Simulation summary

crystal; symmetry; case; method; remark; result; experiment
GaReSi; P4/nmm; (110) surface, 11.2 Å thick film; DFT (r2SCAN); -; computed VBM–CBM gap 0.00 eV; -
In3Zr3Sc; P6_3/m; -; PET-MAD-S 1.6 (machine-learned potential); -; "elastic stiffness constant C44 20.30 GPa; ν_H 0.351; longitudinal wave velocity of the polycrystalline aggregate 3.822 km/s; transverse sound velocity v_t of the polycrystalline aggregate 1.830 km/s; θ_D from the mean sound velocity 216.0 K"; -
ScAuIn; P-62m; -; PET-OMat-S (machine-learned potential); -; volume 20.9 Å³ per atom; -
Co8V; I4/mmm; (110) surface, 10.4 Å thick film; DFT-PBEsol; doubtful; "density of states within about 0.2 eV of the Fermi energy 1.203 states/eV per atom; degree of spin polarisation around E_F -65.05 %; largest local spin magnetic moment μ_spin 1.572 μ_B"; -
TiFe3Bi3PbO12; P1; neutral vacancy on the Bi sublattice (V_Bi) (site 2 of 3), 40-site supercell; hybrid DFT (HSE06); not the ground state; "computed maximum bandgap in the neighbourhood of the Fermi energy 0.804 eV; computed electronic gap between occupied and empty levels 0.804 eV; total magnetization of the cell 27 μ_B; largest local spin magnetic moment μ_spin 3.944 μ_B"; -
L12 GaFe3; -; -; DFT (r2SCAN); -; volume 12.1 Å³ per atom; volume 12.67 Å³/atom (diffraction)
Zn2Au2La; I4/mmm; (100) surface, 4.1 Å thick film; hybrid DFT (HSE06); -; computed VBM–CBM gap 0.00 eV; -
Cu2SrAsSb; P4/nmm; -; DFT-PBEsol; -; density of states within about 0.4 eV of the Fermi energy 0.340 states/eV per atom; -
MgInSnBi; -; (110) film, about 7 Å thick (on the ordered crystal's own axes), with Cd for the outermost In; DFT (r2SCAN); -; density of states within about 0.2 eV of the Fermi energy 0.497 states/eV per atom; -
In2ZnAg4; C2/m; (100) surface, 11.9 Å thick film; HSE12s; doubtful: it includes the strain energy of another functional's geometry; γ_surf 0.69 J/m2; -
In5Ga3P6As2; Pm; neutral P vacancy (site 1 of 6), 32-atom cell, from the pure elements; DFT (r2SCAN); -; energy of formation 2.42 eV; -
Al4In2N3P3; P3m1; -; SCAN+rVV10; -; computed electronic gap between occupied and empty levels 0.000 eV; -